Calculated properties

CsTlO2 (space group R-3m); r2SCAN; calculated band-gap energy: 1.35 eV
Bi2S2Se(010) surface (space group No. 71), film 13.8 angstroms in thickness; HSE06; calculated band-gap energy: 1.53 eV
AlNaI4(100) surface (space group No. 82), film 17.8 angstroms in thickness; MS1; calculated band-gap energy: 4.54 eV
CoWGe (space group No. 189); HSE06; calculated band-gap energy: 0.00 eV
MoNbV2Te8 (space group No. 25); HSE06; calculated band-gap energy: 0.00 eV
LaYAgAl (space group P4mm), (110) surface, 5.0 Å film; r2SCAN; calculated band-gap energy: 0.00 eV
CuLaMgAsP (space group No. 8); WC; calculated band-gap energy: 0.44 eV
Mg2GeO4(010) surface (space group No. 55), film 9.0 angstroms in thickness; HSE06; calculated band-gap energy: 5.07 eV [experimental value: Mg2GeO4 (spinel, Fd-3m): optical gap = 5.1 eV (film, spectroscopic ellipsometry)]
TiRhCu (space group I4mm); AM05; calculated band-gap energy: 0.00 eV
Al5W2(100) surface (space group No. 127), film 18.2 angstroms in thickness; vdW-DF-cx; calculated band-gap energy: 0.00 eV
PdMoWV (space group No. 107); HSE06; calculated band-gap energy: 0.00 eV
Ga2Ta4C(100) surface (space group No. 55), film 7.2 angstroms in thickness; HSE06; calculated band-gap energy: 0.00 eV
AlInAu3(010) surface (space group No. 11), film 8.5 angstroms in thickness; r2SCAN; calculated band-gap energy: 0.00 eV
Mg2Si(111) surface (space group No. 225), film 11.0 angstroms in thickness; PBEsol; calculated band-gap energy: 0.47 eV [experimental value: bulk Mg2Si (Fm-3m): band gap = 0.78 eV (optical indirect gap)]
Zn5CuAg4 (space group No. 123); PBEsol; calculated band-gap energy: 0.00 eV
MnSbSe2Br(001) surface (space group No. 62), film 12.7 angstroms in thickness; HSE06 (remark: not the ground state); calculated band-gap energy: 1.31 eV
Ni7Nb6, slab cut parallel to the (10-11) plane, ca. 8 Å thick; HSE06; calculated band-gap energy: 0.00 eV
ordered Ba0.75Ca0.25, slab cut parallel to the (110) plane, around 14 angstroms thick, outermost barium swapped out for lanthanum; HSE06; calculated band-gap energy: 0.00 eV
CrWCN (space group P3m1), (11-20) surface, 4.2 Å film; HSE06; calculated band-gap energy: 0.00 eV
CuAgBa2(010) surface (space group No. 11), film 6.9 angstroms in thickness; HSE06; calculated band-gap energy: 0.00 eV
ordered Cd0.4Zn0.6Se(11-20) surface (space group No. 160), film 8.2 angstroms in thickness; PBEsol; calculated band-gap energy: 1.63 eV
Cu2LiCsBr4(100) surface (space group No. 23), film 9.8 angstroms in thickness; HISS+SOC; calculated band-gap energy: 4.66 eV
Zn3Se2Te (space group No. 22); GW (G₀W₀@r2SCAN); calculated band-gap energy: 2.31 eV
Li3MgRh4Zn4 (space group Cm); HSE12+SOC; calculated band-gap energy: 0.00 eV
Al2Cu4Ag, slab cut parallel to the (100) plane, ~8 Å thick, indexed on the ordered crystal's axes; HISS; calculated band-gap energy: 0.00 eV
Sn2ZrHfS8(100) surface (space group No. 119), film 12.5 angstroms in thickness; HSE06; calculated band-gap energy: 1.40 eV
Sn2SiGeS4Se4 (space group No. 1); HSE06+D3; calculated band-gap energy: 1.04 eV
Ta2AuAl (space group P4/mmm); LDA; calculated band-gap energy: 0.00 eV
TiHf3Se8 (space group P2/m); N12-SX; calculated band-gap energy: 0.72 eV
AuYbSb(10-10) surface (space group No. 186), film 4.0 angstroms in thickness; HSE06 (remark: doubtful); calculated band-gap energy: 0.21 eV
Ga2Pd3Mg3(010) surface (space group No. 63), film 9.9 angstroms in thickness; HSE06; calculated band-gap energy: 0.00 eV
BiCuSrSe3(010) surface (space group No. 11), film 8.2 angstroms in thickness; HISS+SOC; calculated band-gap energy: 1.71 eV